Simulation summary

| compound | symmetry | case | expt. | theory | remark | result |
|---|---|---|---|---|---|---|
| Lu₂IrNi | Fm3̄m | using the Dy₂IrNi cell parameters | - | DFT-PBEsol | - | magnetic moment 0.0 μB per atom |
| Fe₂CoPd₅ | P4/mmm | under biaxial strain of -1.5% in the (100) plane | - | WC | - | magnetic moment 1.2 μB per atom |
| NaCl-type CaTe | - | +1% axial strain in the [001] direction | unstrained CaTe (Fm-3m): volume = 31.93 Å³/atom (diffraction) | PET-MAD-S 1.6 (machine-learned potential) | - | volume 33 Å³ per atom |
| Pb₃Hf₂SnO₉ | P4mm | - | - | DFT-PBE | - | electron effective mass m* 0.33 m0 |
| K₂CuMnF₆ | P4mm | - | - | DFT-r2SCAN | - | maximum atom-resolved spin moment 4.500 Bohr magnetons |
| Mg₂In₂O₅ | P6₃/mmc | - | - | rSCAN | doubtful: it includes the strain energy of another functional's geometry | E_f -2.2 eV atom⁻¹ |
| Nb₂As₃ | C2/m | - | - | SevenNet-l3i5 (machine-learned potential) | - | minimum optical phonon frequency ω_min at the Γ point (imaginary modes negative) 72.55 cm-1 |
| Al₃NSb₂ | P3m1 | - | - | PET-OMat-S (machine-learned potential) | - | volume 23 Å³ per atom |